* InAu2Sr (R-3m), Cd-for-In substitution (CdIn), 1 of 8 replaced: DFT-HSE06 substitutional energy 0.18 eV
* anticotunnite Li2S(010) surface, slab thickness = 9.4 Å: DFT-r2SCAN CBM depth below vacuum 1.54 eV
* La4PSb3 (Cmmm): SevenNet-l3i5 (machine-learned potential) volume per atom 33.2 Å^3/atom
* Bi4SeS3Cl4 (Pm): vdW-DF-C09 electron effective mass m* 0.40 m_0
* GaInZnSe3Te (P1), neutral Se self-interstitial (Se_i), 35-site supercell, all Δμ = 0 relative to the elemental phases: DFT-PBEsol formation energy 1.24 eV
* AlFe3 (Fm-3m): PBEsol+DMFT maximum long-time d-shell magnetic moment in the paramagnetic phase 2.298 μ_B, highest instantaneous on-site magnetic moment of the d electrons 2.598 μ_B
* Mo2WTaS8 (Pm), neutral Mo antisite on the S site (MoS) (site 5 of 8), simulation box of 24 atoms: SOGGA11 density of states within about 0.4 eV of the Fermi energy 0.292 states/eV per atom
* IrSnS4 (P2/m): DFT (LDA) density of states within about 0.2 eV of the Fermi energy 0.472 states/eV per atom
* Ga3InSe4, Si-for-Ga substitution (SiGa) (site 1 of 3) in a sheet, Si doping level: 16.7%: DFT (LDA) (remark: doubtful) work function 4.05 eV
* PbHgEu(10-10) surface (P6_3mc), slab thickness = 12.9 Å: DFT-PBEsol work function 4.17 eV
* MoPd2 (I4/mmm), neutral Mo vacancy, 27-atom cell: HSEsol density of states within about 0.4 eV of the Fermi energy 0.585 states/eV per atom
* Sn2Se3(001) surface (Pnma), slab thickness = 21.4 Å: optB86b-vdW CBM depth below vacuum 4.85 eV
* Cu2CeLiP2, (11-20)-oriented slab, ca. 8 Å thick, outermost cerium exchanged for lanthanum: DFT-PBEsol density of states within about 0.2 eV of the Fermi energy 0.771 states/eV per atom, degree of spin polarisation around EF 68.75 %, largest on-site spin moment 0.597 μ_B
* BaIr2 (P4332), Si substituting for Ir, 1 in 16: DFT-PBEsol density of states within about 0.4 eV of the Fermi energy 0.563 states/eV per atom
* Ba2CdAsBi(100) surface (Cmc2_1), slab thickness = 4.7 Å: DFT-HSE06 computed band-gap energy 1.25 eV
* ScInW2O8 (P-3m1): DFT (LDA) compression modulus 47 GPa
* TiCoScSi2 (C2/m), Fe-for-Co substitution (FeCo), 1 of 6 replaced: DFT-HSE06 substitutional energy 0.96 eV
* AuPdV(110) surface (I4mm), slab thickness = 7.8 Å: DFT (LDA) density of states within about 0.2 eV of the Fermi energy 0.940 states/eV per atom, degree of spin polarisation around EF 22.31 %, largest on-site spin moment 1.923 μ_B
* GaBaGeH(11-20) surface (P3m1), slab thickness = 6.5 Å: r²SCAN+D3(BJ) CBM depth below vacuum 3.57 eV
* CsAuTe (Pmma), (001) surface, 7.3 Å film: HSE03+SOC CBM depth below vacuum 1.92 eV
* V2Sr3O8 (R-3m), Ti-for-Sr substitution (Ti_Sr) (10-fold site), 1 of 6 replaced: DFT-HSE06 computed widest band gap in the vicinity of the Fermi level 2.465 eV, computed gap between the highest occupied and lowest unoccupied levels 2.107 eV, cell spin magnetic moment 2 μ_B, largest on-site spin moment 1.528 μ_B [experiment: undoped V2Sr3O8 (R-3m): band gap 3.45 eV (powder, 295 K, UV-visible diffuse reflectance)]
* Y3C(11-20) surface (R-3m), slab thickness = 5.3 Å: PET-OMAD-S (machine-learned potential) surface energy γ 1.16 J/m^2
* cinnabar-type HgSe, Te-for-Se substitution (TeSe), 1 of 12 replaced: DD-PBE0 computed widest band gap in the vicinity of the Fermi level 1.286 eV, computed gap between the highest occupied and lowest unoccupied levels 1.286 eV [experiment: undoped HgSe (F-43m): band gap 0.0 eV (zero-gap material)]
* AlGa3Sb4O16 (C2): SevenNet-l3i5 (machine-learned potential) E_f -1.68 eV per atom